Simulation summary

At the r²SCAN+D4 level, As3PS3 (#62) shows a cell volume per atom of 26.0 Å^3/atom.

According to r²SCAN+rVV10, lead manganite (#13) has a density of 7.34 g/cm^3, a decomposition energy ΔE_d (compound minus competing phases) of 140 meV/atom, a cohesive energy of 4.69 eV atom⁻¹ and a D(E_F) of 0.33 per eV per atom.

According to a learned potential, on a structure that the potential relaxed and DFT didn't, Ru2VSb (#139) has a mean atomic volume of the structure optimised with a machine-learned potential and not with DFT of 14.82 Å^3/atom, a ΔE_f with both energy and relaxation from an ML potential instead of DFT of -0.216 eV atom⁻¹ and a ML-potential decomposition energy (negative if stable, structure relaxed by the potential and not by DFT) of 80 meV/atom.

According to r2SCAN, Mn4CoNiGe4 (#31) has a magnetic moment of 1.48 μ_B/atom.

At the r2SCAN level, Cs2CaH4 (#139) shows a density of 3.15 g/cm^3, a decomposition energy ΔE_d (compound minus competing phases) of -10 meV/atom and a cohesive energy of 2.28 eV atom⁻¹.

At the r2SCAN level, potassium tetrachloroborate (#121) shows a modulus of rigidity of 3 GPa and a Young's modulus (Y) of 8 GPa.

According to r²SCAN+rVV10, AlB3O6 (C2/c) has a magnetic moment of 0.00 μ_B/atom.

At the PBE level, costibite (cobalt sulfoantimonide) shows a density of 6.83 g/cm^3, a decomposition energy ΔE_d (compound minus competing phases) of 12 meV/atom, a cohesive energy of 3.94 eV atom⁻¹ and a D(E_F) of 0.15 per eV per atom. When it is measured, the density is 6.89 g/cm³ (costibite, calculated from X-ray cell).

At the the RPA on formation and cohesion (on PBEsol's orbitals) level, niobium monoboride (#141) shows a RPA formation energy of -0.83 eV atom⁻¹.

At the HSE06 level, Bi2O2(NO2)Cl (#35) shows a computed band gap of 3.10 eV.

At the HSE06 level, strontium zirconium trioxide (#127) shows a computed band gap of 4.82 eV.

At the r²SCAN+rVV10 level, RbK2LuBr6 (#7) shows a computed band gap of 5.28 eV.

At the r²SCAN+rVV10 level, SrCaSb (#129) (remark: the magnetic order is undecided) shows a maximum magnetic moment on an individual atom of 0.24 μ_B, a magnetisation μ_0M of 0.11 T, an absolute value of the spin polarization at E_F of 98 % and a ferromagnetic stabilization energy relative to the lowest competing magnetic order of 3 meV per magnetic atom.

At the PBE level, MnSb2Te4 (R-3m) shows a density of 6.06 g/cm^3, a decomposition energy ΔE_d (compound minus competing phases) of 35 meV/atom and a cohesive energy of 2.82 eV atom⁻¹.

At the PBE level, Ti2Co4SnSi (R-3m) shows a density of 7.63 g/cm^3, a decomposition energy ΔE_d (compound minus competing phases) of 16 meV/atom, a cohesive energy of 5.30 eV atom⁻¹ and a D(E_F) of 0.27 per eV per atom.

According to r2SCAN, RbNaCrO4 (#143) has a modulus of rigidity of 17.9 GPa and a Young's modulus (Y) of 46 GPa.

At the an independent-particle absorption spectrum (r²SCAN+rVV10, shifted to HSE06's gap) level, Al3RhO6 (R-3) (gap: HSE06, wavelength: 589, thickness: 500) shows a constringence of 33.6.

According to r2SCAN, Mn3GeH (#221) has a magnetic moment of 0.00 μ_B/atom.

According to HSE06, B-type Nd2O3 (C2/m) (remark: 4f levels left out) has a computed direct gap E_g^dir of 5.28 eV. As measured, Nd2O3 (Ia-3) has an optical gap of 4.8 eV (give or take 0.1, at an unstated temperature, by spectroscopic ellipsometry, on an epitaxial film).

At the r2SCAN level, YMgB (P-3m1) shows a computed band gap of 0.00 eV.

According to r2SCAN, CmB12 (#225) has an enthalpy of formation of -0.23 eV atom⁻¹.

According to r2SCAN, MgCr3HfN5 (#2) has a magnetic moment of 0.00 μ_B/atom.

According to r²SCAN+rVV10, vanadium(III) oxide hydroxide (#29) has a cell volume per atom of 8.2 Å^3/atom.

At the HSE06 level, 4H-zinc monosulfide shows a computed direct gap E_g^dir of 3.41 eV. Measurements on it find a band gap of 3.85 eV (4H).